H4 K2 Zn1 in P2₁/m, no. 11
functional: r2SCAN+rVV10
magnetization M: 0.00 μB per atom

As1 In1 O4 in I4₁/a, no. 88
functional: r2SCAN+rVV10
mass per unit volume: 6.52 g cm⁻³
atomisation energy per atom: 4.50 eV per atom

Ag5 Cd1 Pd1 in Imm2, no. 44
functional: r2SCAN meta-GGA
enthalpy of formation: -0.10 eV per atom

PaRh3Be in Pm-3m
functional: r2SCAN meta-GGA
enthalpy of formation: -0.76 eV per atom

V Σ5(210) STGB with Hf segregation
functional: DFT (PBE)
grain boundary formation energy: 0.587 J/m2
E_seg: -0.756 eV per solute
embrittling potency of the solute: 0.240 eV per solute
ΔE_seg of the most weakly bound solute: -0.756 eV

Ba3 Cl2 Mg1 S3 in P6₃/mcm, no. 193
functional: r2SCAN meta-GGA
enthalpy of formation: -2.39 eV per atom

Ge5 O14 Pb3 Zn1 in C2, no. 5
functional: DFT (PBEsol)
magnetization M: 0.00 μB per atom

ZnSe, doped with 10^15.4 cm⁻³ N and 10^16 cm⁻³ Cl, grown at 475 °C with anion share 0.45
functional: VASP (PBEsol)
log₁₀ of the hole density in cm⁻³: 4.012
acceptor transition level relative to the VBM: 0.0820 eV

Ga₃InSb₄ at a strain of −0.8%
functional: golden rule on k·p from HSE with spin-orbit coupling, exact exchange interpolated by composition
radiative coefficient B: 0.805 10⁻¹⁰ cm³/s

Ba1 F4 La2 O2 in I4/mmm, no. 139
functional: r2SCAN+rVV10
mass per unit volume: 5.69 g cm⁻³
E_hull (compound itself excluded from the hull): 18 meV atom⁻¹
atomisation energy per atom: 6.41 eV per atom

Au1 I4 K1 O12 in P1̄, no. 2
functional: r2SCAN meta-GGA
atomic volume: 16.2 Å3/atom

Lu2 Pr3 Pt3 in P6₃/mcm, no. 193
functional: r2SCAN meta-GGA
mass per unit volume: 11.22 g cm⁻³
E_hull (compound itself excluded from the hull): 45 meV atom⁻¹
total DOS at the Fermi energy: 1.04 per eV per atom

(110)-oriented Be1 Ir2 surface in I4/mmm, no. 139
functional: DFT (PBE)
γ_surf: 2.41 J/m2

(110)-oriented CsCl-type LuRh surface
functional: DFT (PBE)
γ_surf: 1.44 J/m2

As2 Ge1 Te4 in R3̄m, no. 166
functional: r2SCAN+rVV10
mass per unit volume: 6.32 g cm⁻³
E_hull (compound itself excluded from the hull): 22 meV atom⁻¹
atomisation energy per atom: 2.89 eV per atom
experiment: density 6.26 g/cm³ (trigonal, X-ray density)

10^20.1 cm⁻³ Al-doped 4H-SiC from growth at 2200 °C and anion share 0
functional: our DFT code (r2SCAN)
log₁₀ of the hole density in cm⁻³: 19.57
acceptor transition level relative to the VBM: 0.160 eV
supersaturation (μ − μ_sat): -0.395 eV

GdSbO2Br2 in P4mm
functional: r2SCAN+rVV10
enthalpy of formation: -2.17 eV per atom

Hf2 N2 Te1 in Immm, no. 71
functional: r2SCAN+rVV10
theoretical E_gap: 1.13 eV

Ba2 Mg1 O7 Si2 in P4̄2₁m, no. 113
functional: a hybrid's calculation of manganese's light (HSE06 ΔSCF on r2SCAN+U's structure, scaled to measurement)
Mn²⁺ emission energy: 2.26 eV

(001)-oriented Al2 As2 Ba1 Rh4 surface in I4/mmm, no. 139, differently terminated
functional: r2SCAN meta-GGA
γ_surf: 0.80 J/m2

Cu2ZnSiSe4 in Pnma
functional: r2SCAN+rVV10
magnetization M: 0.00 μB per atom

silicon–germanium containing 5% germanium and 10^20.35 boron atoms/cm³, annealed at 300 °C following growth at 900 °C in a hydrogen ambient of 10^−1 bar
functional: HSE (25% exact exchange in Si, 33% in Ge) defect energies in mass action
log₁₀ of the hole density in cm⁻³: 20.33
supersaturation (μ − μ_sat): 0.636 eV

Cl1 Li4 N1 in R3̄m, no. 166, S substituting for Cl
functional: the study of a defect (r2SCAN, against HSE06's band edges, with one trapped carrier's self-interaction removed)
defect formation enthalpy at mid-gap EF under the growth conditions most favourable to the defect: 0.26 eV

Cl2 O1 Ta1 in P2/m, no. 10
functional: r2SCAN+rVV10
enthalpy of formation: -2.14 eV per atom
experiment: Cl2 O1 Ta1 (phase not stated): formation enthalpy -188 kcal/mol (298 K)

(0001)-oriented Ti₄CH₃ surface in R3̄m, no. 166, differently terminated
functional: r2SCAN+rVV10
γ_surf: 1.84 J/m2

Ag2 Re3 Se6 in C2/c, no. 15
functional: r2SCAN meta-GGA
magnetization M: 0.00 μB per atom

SnSe doped to 10^19.95 cm⁻³ with sodium and grown at 500 °C with the anion chemical potential a fraction 0.98 of the way from the anion-poor to the anion-rich limit
functional: VASP (PBEsol with hybrid band edges)
log₁₀ of the hole density in cm⁻³: 19.95
acceptor transition level relative to the VBM: 0.00163 eV
log10(compensating charge concentration [cm^-3]): 15.97
supersaturation (μ − μ_sat): -0.0356 eV

Rb2BaHgF6 in P21
functional: r2SCAN meta-GGA
enthalpy of formation: -2.88 eV per atom

Dy1 Ga6 Zr1 in Fm3̄m, no. 225
functional: BEEF-vdW
enthalpy of formation: -0.47 eV per atom

LiCuTa2O6 in R3
functional: r2SCAN meta-GGA
magnetization M: 0.00 μB per atom

(001)-oriented Al1 Ba1 Pd1 surface in P4/nmm, no. 129
functional: r2SCAN meta-GGA
E_vac − EF: 2.02 eV

Br1 Cl1 Mn1 in P3m1, no. 156
functional: r2SCAN+rVV10
theoretical lowest direct bandgap: 3.17 eV